Formula	Space group	Method	Volume [Å^3/atom]	expt.
Ca2NiPdGe2	P-4m2	r2SCAN	20	-
Na2Cr2O7	P-1	r2SCAN	14	volume = 14.97 Å³/atom (diffraction)
W(AsO3)(AsO4)	P3	r2SCAN+U	15	-
Mg2CdZn2S5	I-4m2	r2SCAN	22	-
BiBO3	P21/c	r2SCAN	13	volume = 13.07 Å³/atom (diffraction)
Co3Sb4O6F6	R3	r2SCAN+U	14	Co3Sb4O6F6 (I-43m): volume = 14.38 Å³/atom (293 K, diffraction)
YPt5Sb	R-3	r2SCAN	18	-
ZnAl4As4Te	Cmc21	r2SCAN	24	-
Ga3O(NO2)3(NO3)4	R3	r2SCAN	15	-
SrSO4	P2_12_12_1	HSE06	14	SrSO4 (Pnma): volume = 12.83 Å³/atom (diffraction)
Mg2Be2Te3Se	C2	r2SCAN+rVV10	26	-
ThN2	C2/m	r2SCAN	16	-
La8Ga16O35Se	C2	r2SCANh	13	-
In6Al6SbAs11	P2221	r2SCAN+rVV10	26	-
CuHf2CS2	P3m1	r2SCAN	16	-
SrCaCuScO3S	P4/nmm	r2SCAN	15	-